Simulation summary

HSE06 run on PbSnO3 in P4mm finished: computed smallest direct gap = 2.857 eV; vs experimental value: PbSnO3 (Fd-3m): band gap 2.8 eV (powder, UV-vis diffuse reflectance)
GW (G0W0 from PBE) run on SrBa2O3 in P-3m1, at 2 GPa finished: computed smallest direct gap = 3.725 eV
optB88-vdW run on SnGeO4 in P2/c, -3.6% biaxial strain in the (100) plane, other dimensions held finished: computed smallest direct gap = 2.644 eV
HSE06 run on Sn2Pb2S3Se in R3m, +5.4% shear strain between [0001] and [1-100] finished: computed smallest direct gap = 0.722 eV
PBEsol run on Pb2ZrHfO6 in P4mm, +1% biaxial strain in the (001) plane, other dimensions held finished: computed smallest direct gap = 2.523 eV
revPBE run on Al3InO6 in R3 finished: computed smallest direct gap = 3.879 eV
GW (G0W0 from PBE) run on rubidium magnesium fluoride in Pm-3m, on the lattice of CsMgF3 finished: computed smallest direct gap = 10.73 eV
HSE06 run on Au2ZnGeS4 in I-42m, on the lattice of Au2ZnSnS4 finished: computed smallest direct gap = 0.470 eV
PBEsol run on 3C-silicon carbide in F-43m, +1% uniaxial strain along [001] finished: computed smallest direct gap = 4.439 eV; vs experimental value: unstrained SiC (3C, F-43m): smallest direct gap 6.0 eV (298 K)
BLYP+D3(BJ) run on indium(III) oxide in R-3, +1.8% shear strain between [0001] and [11-20] finished: computed smallest direct gap = 0.929 eV; vs experimental value: unstrained In2O3 (cubic, Ia-3): band gap 2.8 eV (direct)
GLLB-SC run on SnHfS4 in P3m1, +1.5% shear strain between [1-100] and [11-20] finished: computed smallest direct gap = 2.802 eV
HSEsol run on lanthanum scandate in P3m1 finished: computed smallest direct gap = 4.154 eV; vs experimental value: LaScO3 (Pnma): band gap 6.0 eV (onset of optical conductivity)